Calculated properties

LDA predicts that orthorhombic Mg2SnTiO6 (space group Pmm2, orthorhombic) (remark: doubtful) has a hole effective mass mh* harmonically averaged over directions of 1.833 mₑ.
PBEsol gives sphalerite ZnTe an average volume per atom of 28 Å3/atom. In the lab, ZnTe (F-43m) shows a volume of 28.22 Å³/atom (diffraction).
PBE gives monoclinic HfNbV2O8 (space group P2, monoclinic) a DOS near EF (about ±0.4 eV) of 0.442 states/eV per atom, a spin polarisation near the Fermi level of 98.24 % and a highest spin moment of any atom of 1.225 μB.
LDA predicts that Ni2GaAl (space group P4/mmm) has an average volume per atom of 11 Å3/atom.